Calculated properties

crystal & space group & system & theory & remark & energy of formation [eV/atom] & experiment \\
\hline
trigonal ReMoSTe3 & P3m1, no. 156 & - & DFT (LDA) & doubtful: it includes the strain energy of another functional's geometry & -0.14 & - \\
orthorhombic MgSiAs2 (magnesium silicon arsenide) & Pna2_1, no. 33 & - & DFT (r2SCAN) & doubtful: it includes the strain energy of another functional's geometry & -0.42 & - \\
trigonal Fe2Co5Pt3 & P3m1, no. 156 & - & SevenNet-0 (machine-learned potential) & - & 0.11 & - \\
MgCdAl4O8 & F-43m & - & DFT (r2SCAN) & - & -3.01 & - \\
monoclinic ZrNb2MoN4 & P2/m, no. 10 & - & PET-OMat-S (machine-learned potential) & - & -0.91 & - \\
SnSi5 & Imm2 & - & PET-OMat-S (machine-learned potential) & - & 0.07 & - \\
PbMoCSn & P3m1 & - & SCAN & doubtful: it includes the strain energy of another functional's geometry & 0.96 & - \\
cubic Ba2ErVO6 & Fm-3m, no. 225 & - & PBE+U & - & -3.23 & - \\
cubic CsRbScTlCl6 & F-43m, no. 216 & - & rev-vdW-DF2 & - & -2.08 & - \\
MoSSe & - & sheet & DFT (PBEsol) & - & -0.59 & - \\
K2PtCl6-type rubidium hexachlorotitanate & - & - & BLYP & - & -2.06 & formation enthalpy -1778 kJ/mol (powder, 298.15 K, National Bureau of Standards evaluation of solution calorimetry and decomposition pressures) \\
MnCd & Pm-3m & - & RPBE & not the ground state & 0.23 & - \\
cubic La2TiFeO6 & Fm-3m, no. 225 & - & DFT (r2SCAN) & - & -3.19 & - \\
W3VS7Se & P3m1 & - & PBE+D3(BJ) & - & -0.92 & - \\
tetragonal ordered HgS0.2Se0.8 & I-4m2, no. 119 & - & WC & - & -0.27 & - \\
triclinic Sr4VMo2O12 & P-1, no. 2 & - & PBE+U & - & -2.79 & - \\
orthorhombic LaBiAl2O6 & Imm2, no. 44 & - & DFT (LDA) & - & -3.14 & - \\
rhombohedral WNbCSi & R3m, no. 160 & - & PW91 & doubtful: it includes the strain energy of another functional's geometry & -0.18 & - \\
orthorhombic WVN2 & Pmm2, no. 25 & - & WC & doubtful: it includes the strain energy of another functional's geometry & -0.89 & - \\
hexagonal InGaSe3 & P6_3/mmc, no. 194 & - & DFT (PBEsol) & - & -0.37 & - \\
tetragonal NbZr3O8 & I4/mmm, no. 139 & - & DFT (PBE) & - & -3.06 & - \\
rhombohedral ZnIn2SiO6 & R-3, no. 148 & - & SevenNet-l3i5 (machine-learned potential) & - & -1.75 & - \\
tetragonal LiCoPO4 (lithium cobalt phosphate) & I-4, no. 82 & - & DFT (PBE) & doubtful: it includes the strain energy of another functional's geometry & -1.89 & - \\
BaSrTi2O6 & Fm-3m & - & rSCAN & - & -3.46 & - \\